Calculated properties

Within r²SCAN, MoPdV2 [P4/nmm] (using the V2MoAu cell parameters) is found to have an electron-phonon resistivity at 300 K of 26.2 μΩ-cm.
KS2Y [P-3m1] was studied in LDA, where its calculated lowest direct bandgap equals 2.707 eV.
Within HSE06, C2HfSi [Cm] is found to have a calculated bandgap energy of 1.70 eV.
Within PET-MAD-S 1.6 (machine-learned potential), CoNb2Ni3 [R-3m] (under 10 GPa pressure) is found to have a V/N of 12.1 Å^3/atom.
Within BEEF-vdW, AlN (aluminum nitride) [F-43m] (+3.6% shear, axes [001] and [110]) is found to have a lowest ω_opt(Γ) (< 0 if imaginary) of 623.9 cm^-1.
MgAlGaO4 [Imma] was studied in MACE-MPA-0+D3(BJ) (machine-learned potential), where its V/N equals 10.0 Å^3/atom.
Within r²SCAN, AgGa2Pt2 [P-3m1] is found to have a lowest ω_opt(Γ) (< 0 if imaginary) of 69.47 cm^-1.
Measurements on unstrained InN (P63mc) find a band gap of 0.7 eV (300 K, direct). wurtzite InN [P63mc] (+3.6% shear strain between [1-100] and [11-20]) was studied in revM06, where its calculated bandgap energy equals 2.18 eV.
W2B (ditungsten boride) [I4/mcm] was studied in optB88-vdW, where its average DOS within approximately ±0.2 eV of the Fermi level equals 0.585 states/eV per atom.
When AuSn4 (phase not stated) is measured, the formation enthalpy is -9.25 kcal/mol, or -0.0802 eV/atom (298.15 K). Within LDA, eta-AuSn4 [Ccce] (remark: doubtful: it includes the strain energy of another functional's geometry) is found to have a formation energy of -0.12 eV atom⁻¹.
ordered Sr2Zn0.5Cd0.5Bi2 [Cm] (ε_biax = +3.6% in the (001) plane) was studied in PBE0, where its V/N equals 35.8 Å^3/atom.
Within vdW-DF3-opt2, ordered Hf0.5Ti0.5S2 [P2/m] (remark: doubtful: it includes the strain energy of another functional's geometry) is found to have a formation energy of -1.60 eV atom⁻¹.
MgCu2SiSe4 [Pmn21] (+2.25% shear strain between [010] and [100]) was studied in r²SCAN, where its static k value equals 9.0.
Within BEEF-vdW, La4O4PbSn3 [I4mm] is found to have a formation energy of -2.22 eV atom⁻¹.
When unstrained Y2O3 (bixbyite, Ia-3) is measured, the band gap is 5.5 eV. Within PBEsol, hexagonal yttria [P-3m1] (+5.4% shear, axes [0001] and [11-20]) is found to have a calculated bandgap energy of 4.09 eV.
Within HSE06, spinel cadmium indate (ε_biax = -1.2% in the (111) plane) is found to have a calculated lowest direct bandgap of 2.672 eV, a total energy per atom referenced to zero strain of 3.223 meV atom⁻¹ and a direction-averaged in-plane stress σip (positive for tension) of -3.135 GPa.
Ga2InLuN4 [I-4] was studied in r²SCAN, where its calculated lowest direct bandgap equals 2.011 eV.
Within r2SCANh, CdCu2GeSe3Te [Cm] (+1% uniaxial deformation along [010], cell otherwise fixed) is found to have a calculated bandgap energy of 0.66 eV.
Within HSE06, GaGeMn [P4/nmm] (uniaxial [100] strain of -0.8%) is found to have a V/N of 17.2 Å^3/atom.
Within RS-DDH, HfLiNO [Pmmn] is found to have a calculated bandgap energy of 3.37 eV.
K2HgSnSe4 [I-42m] (-3% biaxial strain in the (001) plane) was studied in PBEsol+D3(BJ), where its total energy per atom referenced to zero strain equals 10.04 meV atom⁻¹ and its direction-averaged in-plane stress σip (positive for tension) equals -2.091 GPa.
AlB4N5 [I-4m2] (uniaxial [110] strain of +2%) was studied in PBEsol (remark: without LO-TO splitting), where its maximum zone-center phonon frequency (no LO-TO splitting) equals 1177 cm^-1.
Within PBEsol+U, calcite-type zinc carbonate is found to have a calculated bandgap energy of 4.05 eV.
Measurements on InSe (R3m) find a band gap of 1.32 eV (rhombohedral, indirect). γ-indium monoselenide [R3m] was studied in GW (G0W0@PBEsol), where its calculated bandgap energy equals 1.05 eV.
GeSi2 [I-4m2] (uniaxial [001] strain of -2.4%) was studied in Tersoff (force field), where its total energy per atom referenced to zero strain equals 3.806 meV atom⁻¹ and its uniaxial stress (tension positive) equals -2.396 GPa.
When unstrained TaTe4 (P4cc) is measured, the volume is 28.89 Å³/atom (diffraction). TaTe4 (tantalum tetratelluride) [P4/mcc] (uniaxial [001] strain of +1.6%) was studied in r²SCAN, where its V/N equals 30.7 Å^3/atom.
Within rVV10, antiperovskite tetracobalt nitride (ε_biax = +2.4% in the (001) plane) is found to have a V/N of 10.9 Å^3/atom.
Within PBEsol+DMFT, Co7Cu [Fm-3m] is found to have a highest long-lived on-site d-electron moment in the paramagnetic (PM) phase of 0.906 Bohr magnetons, a largest unscreened (instantaneous) d-shell local moment of 1.642 Bohr magnetons and a mass enhancement factor of 2.622.
Within PBEsol, Zr3Co4Ge4 [Immm] (-2.4% biaxial strain in the (001) plane) is found to have a V/N of 14.0 Å^3/atom.
Within LDA, AuCuZr [P-6m2] is found to have a V/N of 15.9 Å^3/atom.
Ca4I2STe [P2/m] was studied in PET-OMat-S (machine-learned potential), where its V/N equals 30.7 Å^3/atom.
Within PBEsol, ordered Cd0.2Mg0.2Zn0.6S0.2Te0.8 [Cm] is found to have a bulk modulus K of 48 GPa.